Computed values

GaNiTa (space group #187)
functional: LDA
volume: 13.6 Å³ per atom

CsLiMnTe2 (space group #119)
functional: HSEsol
remark: not the ground state
magnetic moment: 1.00 μB per atom

As2Na2Th (space group #164), +1.2% biaxial strain in the (11-20) plane
functional: PET-OMat-S (machine-learned potential)
remark: without LO-TO splitting
highest zone-center phonon: 188 cm⁻¹

RuIr2 (space group P-3m1)
functional: PBEsol
phonon-limited resistivity at 300 K: 6.5 μΩ cm

Al2SSe2 (space group #8), on the lattice of Ga2Se2S
functional: GW (G0W0@r2SCAN)
calculated smallest direct gap: 3.643 eV

Si2TiV (space group #71)
functional: PBEsol
lowest optical phonon at the zone centre (negative if imaginary): 82.54 cm⁻¹

Ge2InO7Y (space group #5), -2% biaxial strain in the (001) plane
functional: r2SCAN
remark: without LO-TO splitting
highest zone-center phonon: 941 cm⁻¹

TaNO (space group C2/m), -0.8% biaxial strain in the (001) plane
functional: r2SCAN
remark: without LO-TO splitting
highest zone-center phonon: 984 cm⁻¹
expt.: unstrained TaNO (P21/c): highest zone-centre phonon = 835 cm⁻¹ (powder, Raman at ambient conditions)

AlGa2N4Sc (space group #156), -1.5% biaxial strain in the (0001) plane
functional: DD-RSH-CAM
calculated smallest direct gap: 4.191 eV

Al5As4Sb (space group #82)
functional: PBEsol
calculated band gap: 1.25 eV

Na2LiAlI4 (space group I4/mmm)
functional: WC
volume: 31.6 Å³ per atom

O5Sb2Zr (space group #36)
functional: r2SCAN
density: 5.616 g/cm³
mean distance to the nearest neighbour: 1.998 Å
lattice constant a: 18.26 Å
lattice constant b: 5.021 Å
lattice constant c: 5.350 Å
mean distance from the Sb site to its 6 nearest neighbours: 2.469 Å

As2CaZn2 (space group #164)
functional: r2SCAN
calculated band gap: 0.91 eV

Bi4GeHg2Pb (space group #82)
functional: PBEsol
remark: without LO-TO splitting
highest zone-center phonon: 174 cm⁻¹

Mg2Pd2Zn (space group #71)
functional: PBEsol
remark: without LO-TO splitting
highest zone-center phonon: 301 cm⁻¹

Br4CaLi2 (space group #12)
functional: r2SCAN+D3(BJ)-ATM
lowest optical phonon at the zone centre (negative if imaginary): 47.39 cm⁻¹
mean electronic relative permittivity: 2.863
long-wavelength refractive index (mean over directions): 1.692

GaLaN5Sc3 (space group #160), on the lattice of YSc3GaN5
functional: r2SCAN
calculated band gap: 0.27 eV

Ge2Mo3SiTi3 (space group #189), -2% uniaxial strain along [0001]
functional: r2SCAN
lattice constant a: 7.029 Å
lattice constant c: 3.208 Å
density: 7.316 g/cm³
mean distance to the nearest neighbour: 2.561 Å
shortest distance from Ge to its first shell of neighbours: 2.632 Å
longest distance from Ge to its first shell of neighbours: 2.719 Å

BaO8P2Ti (space group #164)
functional: r2SCAN+D3(BJ)-ATM
volume: 14.0 Å³ per atom

Ca3Mg (space group #221)
functional: HSE06
remark: doubtful
mean Fermi velocity: 5.034 10⁵ m/s

Hf2Na2O5 (space group #12), +0.75% uniaxial strain along [100]
functional: r2SCAN
remark: without LO-TO splitting
highest zone-center phonon: 813 cm⁻¹

AlCuHfIr (space group #216)
functional: MACE-MPA-0 (machine-learned potential)
longitudinal speed of sound in a polycrystal: 4.064 km/s
transverse speed of sound in a polycrystal: 1.272 km/s
elastic Debye temperature: 172.9 K

MoNi5 (space group #65), at 2 GPa
functional: r2SCAN+SOC
volume: 11.1 Å³ per atom

PbS2Sr (space group #123)
functional: r2SCAN
volume: 27.1 Å³ per atom